Formula  Symmetry  Case  Functional  Remark  Result  observed
Ru₅AgCo₄  P4/mmm, #123  uniaxial strain ε = -1% along [100]  PBEsol  -  lattice constant c 18.57 Å; density 11.39 g/cm³; mean distance to the nearest neighbour 2.523 Å; shortest distance from Ag to its first shell of neighbours 2.567 Å; longest distance from Ag to its first shell of neighbours 2.873 Å; mean transverse strain 0.308 %  -
Mg3ZnSTe3  R3m  -  r²SCAN  doubtful: two programs disagree under PBEsol  lattice constant c 42.96 Å  -
ReCaF₆  R-3, #148  uniaxial strain ε = -2.4% along [0001]  PBEsol  -  lattice constant c 14.25 Å; mean distance to the nearest neighbour 1.988 Å; shortest distance from F to its first shell of neighbours 1.952 Å; longest distance from F to its first shell of neighbours 1.952 Å  -
Ba₂AsBr  R-3m, #166  -  HSE06  doubtful: two programs disagree under PBEsol  lattice constant c 23.70 Å  -
stannite Cu2HgSiTe4  I-42m  -2% uniaxial strain along [100]  HSE06  -  lattice constant c 12.01 Å; density 6.411 g/cm³; mean distance to the nearest neighbour 2.587 Å; shortest distance from Cu to its first shell of neighbours 2.586 Å; longest distance from Cu to its first shell of neighbours 2.589 Å; mean transverse strain 0.739 %  unstrained Cu2HgSiTe4 (tetragonal, I-42m): c = 11.835 Å, density = 6.5416 g/cm³ (calculated from X-ray cell)
AgScSe₂  P-3m1, #164  (10-10)-plane biaxial strain: +1.5%  HSE06  -  lattice constant c 6.774 Å; density 5.785 g/cm³; mean distance to the nearest neighbour 2.748 Å; shortest distance from Ag to its first shell of neighbours 2.843 Å; longest distance from Ag to its first shell of neighbours 2.948 Å; strain normal to the (10-10) plane -1.253 %  unstrained AgScSe2 (orthorhombic, AgErSe2 type, P212121): density = 5.33 g/cm³ (X-ray density)
AlSnMg₆  P4/mmm, #123  (100)-plane biaxial strain: +0.5%  r²SCAN  -  lattice constant c 8.820 Å; density 2.821 g/cm³; mean distance to the nearest neighbour 3.076 Å; shortest distance from Mg to its first shell of neighbours 3.062 Å; longest distance from Mg to its first shell of neighbours 3.175 Å; strain normal to the (100) plane -0.305 %  -
SnRh₂Ba  R-3m, #166  -  r²SCAN  doubtful  lattice constant c 16.77 Å  -
WV2O6  P42/mnm  -1.5% uniaxial strain along [100]  r²SCAN  -  lattice constant c 8.895 Å; density 6.720 g/cm³; mean distance to the nearest neighbour 1.934 Å; shortest distance from O to its first shell of neighbours 1.925 Å; longest distance from O to its first shell of neighbours 2.014 Å; mean transverse strain 0.584 %  unstrained WV2O6 (P42/mnm): a = 4.621, c = 8.896 Å (diffraction); unstrained WV2O6 (trirutile, P42/mnm): density = 6.64 g/cm³ (powder, X-ray density)
Nb₅Se₄  I4/m, #87  (110)-plane biaxial strain: +2%  r²SCAN  -  lattice constant c 3.518 Å; density 7.417 g/cm³; mean distance to the nearest neighbour 2.650 Å; shortest distance from Se to its first shell of neighbours 2.627 Å; longest distance from Se to its first shell of neighbours 2.894 Å; strain normal to the (110) plane -1.515 %  unstrained Nb5Se4 (Ti5Te4 type, I4/m): a = 9.868, c = 3.447 Å (single crystal, single-crystal X-ray diffraction)
GaTa₂C MAX phase  -  uniaxial strain ε = +2.25% along [1-100]  r²SCAN  -  lattice constant c 13.43 Å; density 12.84 g/cm³; mean distance to the nearest neighbour 2.334 Å; shortest distance from C to its first shell of neighbours 2.178 Å; longest distance from C to its first shell of neighbours 2.197 Å; mean transverse strain -0.614 %  unstrained GaTa2C (MAX phase, P63/mmc): a = 3.1, c = 13.57 Å; unstrained GaTa2C (P63/mmc): density = 13.05 g/cm³ (theoretical density from lattice parameters)
CuIrBa₂O₆  I4/m, #87  (100)-plane biaxial strain: +2%  PBEsol  -  lattice constant c 8.854 Å; density 7.758 g/cm³; mean distance to the nearest neighbour 2.105 Å; shortest distance from Ba to its first shell of neighbours 2.719 Å; longest distance from Ba to its first shell of neighbours 3.140 Å; strain normal to the (100) plane -1.500 %  -
CsHI₂  I4/mcm, #140  uniaxial strain ε = -1% along [100]  HSE06  -  lattice constant c 9.962 Å; density 3.660 g/cm³; mean distance to the nearest neighbour 2.433 Å; shortest distance from I to its first shell of neighbours 1.908 Å; longest distance from I to its first shell of neighbours 1.908 Å; mean transverse strain 0.359 %  -
CuCaAsF  P4/nmm, #129  uniaxial strain ε = +0.5% along [100]  r²SCAN  -  lattice constant c 9.058 Å; density 5.015 g/cm³; mean distance to the nearest neighbour 2.382 Å; shortest distance from Ca to its first shell of neighbours 2.316 Å; longest distance from Ca to its first shell of neighbours 2.322 Å; mean transverse strain -0.189 %  -
ZnSr₂Ba₂  I4/mmm, #139  uniaxial strain ε = +1.5% along [100]  r²SCAN  -  lattice constant c 27.59 Å; density 3.485 g/cm³; mean distance to the nearest neighbour 3.796 Å; shortest distance from Zn to its first shell of neighbours 3.535 Å; longest distance from Zn to its first shell of neighbours 3.535 Å; mean transverse strain -0.411 %  -
Ni2P  I4/mcm  -  r²SCAN  doubtful  lattice constant c 5.448 Å  -
Cr2Mn3Al  P4/mmm  +0.75% biaxial strain in the (100) plane  r²SCAN  -  lattice constant c 8.588 Å; density 7.239 g/cm³; mean distance to the nearest neighbour 2.402 Å; shortest distance from Mn to its first shell of neighbours 2.352 Å; longest distance from Mn to its first shell of neighbours 2.828 Å; strain normal to the (100) plane -0.443 %  -
MgAl₂O₄ (magnesium aluminum oxide)  R3m, #160  uniaxial strain ε = -1.2% along [11-20]  HSE06  -  lattice constant c 56.07 Å; density 3.610 g/cm³; mean distance to the nearest neighbour 1.893 Å; shortest distance from Al to its first shell of neighbours 1.804 Å; longest distance from Al to its first shell of neighbours 2.049 Å; mean transverse strain 0.312 %  unstrained MgAl2O4 (spinel, Fd-3m): density = 3.55 g/cm³ (specific gravity of mineral)
WMoCa₆O₁₂  R-3, #148  uniaxial strain ε = +2% along [11-20]  r²SCAN  -  lattice constant c 10.91 Å; density 4.205 g/cm³; mean distance to the nearest neighbour 2.046 Å; shortest distance from W to its first shell of neighbours 1.932 Å; longest distance from W to its first shell of neighbours 1.939 Å; mean transverse strain -0.617 %  -
Mg₅SSeTe₃  R3m, #160  uniaxial strain ε = +1.2% along [1-100]  HSE06  -  lattice constant c 53.75 Å; density 3.423 g/cm³; mean distance to the nearest neighbour 2.624 Å; shortest distance from S to its first shell of neighbours 2.440 Å; longest distance from S to its first shell of neighbours 2.618 Å; mean transverse strain -0.382 %  -
Ga₂Zn₃Se₆  R3, #146  (10-10)-plane biaxial strain: -2%  r²SCAN  -  lattice constant c 18.96 Å; density 5.233 g/cm³; mean distance to the nearest neighbour 2.397 Å; shortest distance from Ga to its first shell of neighbours 2.409 Å; longest distance from Ga to its first shell of neighbours 2.423 Å; strain normal to the (10-10) plane 1.560 %  -
TaHf₃S₂Se₄Te₂  P3m1, #156  -  r²SCAN+D3(BJ)  doubtful  lattice constant c 52.57 Å  -
Cs₂TeO₂F₄  I4/mmm, #139  under 2 GPa  HSE06  -  lattice constant c 9.793 Å; density 4.569 g/cm³  -
C10H12P2O4  P-1  at 0.5 GPa  r²SCAN+D3(BJ)  doubtful  lattice constant c 8.769 Å  -
Ba3In2O6  I4/mmm  +1.5% uniaxial strain along [100]  r²SCAN  -  lattice constant c 21.63 Å; density 6.371 g/cm³; mean distance to the nearest neighbour 2.255 Å; shortest distance from Ba to its first shell of neighbours 2.557 Å; longest distance from Ba to its first shell of neighbours 2.794 Å; mean transverse strain -0.580 %  unstrained Ba3In2O6 (I4/mmm): a = 4.192, c = 21.689 Å (diffraction)
MgTe  P42/mnm  +1% uniaxial strain along [100]  HSE06  -  lattice constant c 4.620 Å; density 3.585 g/cm³; mean distance to the nearest neighbour 2.780 Å; shortest distance from Mg to its first shell of neighbours 2.780 Å; longest distance from Mg to its first shell of neighbours 2.817 Å; mean transverse strain -0.478 %  unstrained MgTe (wurtzite, P63mc): density = 3.85 g/cm³
CdPb₂Br₆  P-31m, #162  uniaxial strain ε = -1% along [11-20]  r²SCAN+rVV10  -  lattice constant c 6.360 Å; density 5.574 g/cm³; mean distance to the nearest neighbour 2.855 Å; shortest distance from Br to its first shell of neighbours 2.802 Å; longest distance from Br to its first shell of neighbours 3.038 Å; mean transverse strain 0.348 %  -
RuMo₂Ti₂  I4/mmm, #139  uniaxial strain ε = +2.4% along [100]  r²SCAN  -  lattice constant c 15.61 Å; density 8.371 g/cm³; mean distance to the nearest neighbour 2.675 Å; shortest distance from Ru to its first shell of neighbours 2.685 Å; longest distance from Ru to its first shell of neighbours 2.685 Å; mean transverse strain -0.514 %  -
Sr8SnPbO12  R-3  -2% uniaxial strain along [11-20]  r²SCAN  -  lattice constant c 12.16 Å; density 5.857 g/cm³; mean distance to the nearest neighbour 2.287 Å; shortest distance from Sr to its first shell of neighbours 2.474 Å; longest distance from Sr to its first shell of neighbours 2.979 Å; mean transverse strain 0.574 %  -
GaB₅P₆  P3m1, #156  (10-10)-plane biaxial strain: +1.5%  r²SCAN  -  lattice constant c 16.82 Å; density 3.247 g/cm³; mean distance to the nearest neighbour 2.018 Å; shortest distance from B to its first shell of neighbours 1.988 Å; longest distance from B to its first shell of neighbours 2.022 Å; strain normal to the (10-10) plane -0.512 %  -
Ga₂W₃Nb₃  R32, #155  (11-20)-plane biaxial strain: +1.5%  r²SCAN  -  lattice constant c 8.852 Å; density 12.24 g/cm³; mean distance to the nearest neighbour 2.606 Å; shortest distance from W to its first shell of neighbours 2.518 Å; longest distance from W to its first shell of neighbours 3.200 Å  -
Hf₃Ba₄Se₁₀  I4/mmm, #139  -  r²SCAN  doubtful  lattice constant c 37.11 Å  -